Pb2ZrHfO6 in P4/mmm, #123 by DFT-LDA → heat of formation -2.8 eV per atom
ordered Ge0.25Si0.75 in R3m, #160, -1.5% equibiaxial strain in (0001) by Tersoff (force field) → volume 20 Å³ per atom
Au2In3Sb in R3m by DFT (PBE) → density of electronic states g(E) within roughly 0.2 eV on either side of the Fermi level 0.407 states/eV per atom
ordered Si2.5Ge0.5P4 in Pm, #6 by SevenNet-0 (machine-learned potential) (remark: without LO-TO splitting) → highest-frequency Γ mode without LO–TO splitting 468 cm-1
Sc2Ge2Se5 in P-3m1 by r2SCAN+rVV10 → volume 23 Å³ per atom
AlSb (aluminum antimonide) by DFT (PBEsol) → volume 29 Å³ per atom; vs experiment: volume 28.86 Å³/atom (diffraction)
Ir2GeSi2 in I4/mmm, +2.25% biaxial strain in the (001) plane, other dimensions held by PET-OMat-S (machine-learned potential) → strain-induced change in total energy 17.93 meV per atom, half-trace of the in-plane stress tensor (compression negative) 7.368 GPa
MnSnNP in P3m1, #156, +1% strain along [1-100], no Poisson relaxation by MACE-MPA-0 (machine-learned potential) → strain-induced change in total energy 0.371 meV per atom, uniaxial stress σ (positive in tension) 0.704 GPa
Rb2AgMnF6 in Fm-3m, #225 by DFT-LDA → net spin moment 0.4 Bohr magnetons per atom
Hf2Nb2CrC5 in R3m, #160 by DFT (PBE) → net spin moment 0.2 Bohr magnetons per atom
rock-salt SnS in Fm-3m, +2% biaxial strain in the (001) plane by SevenNet-l3i5 (machine-learned potential) → strain-induced change in total energy 8.110 meV per atom, half-trace of the in-plane stress tensor (compression negative) 2.492 GPa
Cu2InAlO4 in P-3m1, #164 by SevenNet-l3i5+D3(BJ) (machine-learned potential) → G_VRH 48.62 GPa, Hill Young's modulus EH 131.7 GPa, single-crystal elastic constant C11 195.8 GPa, single-crystal elastic constant C12 91.93 GPa, single-crystal elastic constant C13 103.6 GPa, single-crystal elastic constant C33 471.8 GPa
WMo2N3 in Cm, #8 by PET-OMAD-S (machine-learned potential) → min. optical phonon freq. at Γ (imag. as negative) 128.1 cm-1
TiSi2O6 in C222, #21 by DFT (PBEsol) → largest O–ligand distance in the first coordination shell 1.803 angstrom
RbSrLaWO6 in F-43m, #216 by DFT (PBE) → theoretical density 6.103 g/cm³, average nearest-neighbor distance 2.210 angstrom, unit cell dimension a 8.636 angstrom, ⟨d⟩ from the Rb site to its 12 NNs 3.061 angstrom
NbIrCoNi in Pmmm, #47 by DFT (PBEsol) → heat of formation -0.4 eV per atom
KAsO2 (potassium arsenite) in Pbcm, #57, -2% equibiaxial strain in (100) by DFT (PBE) → calculated band-gap energy 3.6 eV
Ti2ZrMoSi4 in Pm, #6 by MACE-MPA-0 (machine-learned potential) → min. optical phonon freq. at Γ (imag. as negative) 120.7 cm-1
Ru4RhCo3 in Pmm2, +2% biaxial strain in the (001) plane by DFT (PBEsol) (remark: doubtful) → net spin moment 0.4 Bohr magnetons per atom
ordered Mg0.25Zn0.75O in P3m1, #156, +2% equibiaxial strain in (0001) by PET-OMat-S+D3(BJ) (machine-learned potential) → strain-induced change in total energy 5.835 meV per atom, half-trace of the in-plane stress tensor (compression negative) 3.757 GPa
Sn3Si2GeO12 in P2, at 5 GPa by DFT (PBE) → largest Ge–ligand distance in the first coordination shell 1.780 angstrom, ΔV/V -12.12 %
PbFe2SnO6 in Fm-3m, #225 by DFT-LDA → density of electronic states g(E) within roughly 0.2 eV on either side of the Fermi level 0.409 states/eV per atom, spin polarization near the Fermi level -10.56 %, maximum local spin moment 2.437 μ_B
Gd4Pt15Pd in P4/mmm by PBE+U → heat of formation -0.7 eV per atom
MgZnO2 in C2/m, -1.2% uniaxial strain along [100] by DFT (PBEsol) → strain-induced change in total energy 1.343 meV per atom, uniaxial stress σ (positive in tension) -3.239 GPa